{"compound": "CdGeO3 ilmenite", "space_group": "R-3", "system": "(0001) slab", "method": "r²SCAN+rVV10", "ionization potential [eV]": 5.86}
{"compound": "Mg2Nb2O7", "space_group": "C2/m", "method": "r2SCAN", "shear modulus [GPa]": 28, "Young's modulus [GPa]": 77}
{"compound": "Ta54N", "space_group": "P4/mmm", "system": "spin-restricted", "method": "r2SCAN", "energy of formation [eV per atom]": -0.05}
{"compound": "zincblende InBi", "method": "r²SCAN+rVV10", "density [g/cm³]": 7.10, "energy above competing phases [meV/atom]": -39, "cohesive energy [eV/atom]": 2.64, "states at Fermi level [per eV per atom]": 0.02}
{"compound": "AlGeO3", "space_group": "P-31m", "system": "start: r²SCAN", "method": "G0W0 from r²SCAN", "least direct gap by G0W0 from r2SCAN [eV]": 6.24, "excess of the least direct gap over the band gap by G0W0 from r2SCAN [eV]": 0.00}
{"compound": "In5P3S3", "space_group": "Cm", "method": "r²SCAN+rVV10", "net moment [μB per atom]": 0.00}
{"compound": "ZrSiTe", "space_group": "P4/nmm", "method": "r²SCAN+rVV10", "energy of formation [eV per atom]": -0.92}
{"compound": "K2GeAs2", "space_group": "Ibam", "method": "r2SCAN", "net moment [μB per atom]": 0.00}
{"compound": "ordered AgIn0.5Al0.5Te2", "space_group": "I-4", "method": "HSE06", "computed least direct gap [eV]": 1.52, "computed band gap with spin-orbit coupling [eV]": 1.30}
{"compound": "WRu2Be", "space_group": "Fm-3m", "system": "(110) surface", "method": "RPBE", "adsorption energy of H by RPBE [eV]": -0.62, "adsorption energy of CO by RPBE [eV]": -1.871, "adsorption energy of H less that of CO by RPBE [eV]": 1.25}
{"compound": "γ-TeO2", "space_group": "P212121", "lab value": "volume 15.23 Å³/atom (diffraction)", "method": "r2SCAN", "volume [Å³ per atom]": 15.8}
{"compound": "La2MgMoO6", "space_group": "P-1", "method": "r2SCAN", "shear modulus [GPa]": 59, "Young's modulus [GPa]": 157}
{"compound": "β-Ni2P2O7", "method": "r²SCAN+U, with faces that a learned potential relaxed and DFT didn't", "formation energy of a 5 nm particle, from slabs that a learned potential relaxed and DFT didn't [eV per atom]": -2.015}
{"compound": "Hf5Tl2C3", "space_group": "R-3m", "system": "(01-18) slab", "method": "r2SCAN", "work function [eV]": 3.51}
{"compound": "CaY2O4", "space_group": "Pnma", "method": "a learned potential, harmonic, on a structure that the potential relaxed and DFT didn't", "lowest optical phonon at Γ (negative if imaginary) by a learned potential [cm⁻¹]": 62, "highest phonon at Γ without the LO shift by a learned potential [cm⁻¹]": 664, "lowest phonon among the waves that double the cell (negative if imaginary) by a learned potential [cm⁻¹]": 48, "most imaginary phonon (negative, or 0 if there is none) by a learned potential [cm⁻¹]": 0, "top of the phonon spectrum by a learned potential [cm⁻¹]": 696, "mean phonon frequency by a learned potential [cm⁻¹]": 307}
{"compound": "YSb3S6", "space_group": "P21/m", "method": "an optimally tuned hybrid (PBE-based, with a spin-orbit correction)", "computed excess of the least direct gap over the band gap, by the optimally tuned hybrid [eV]": 0.00}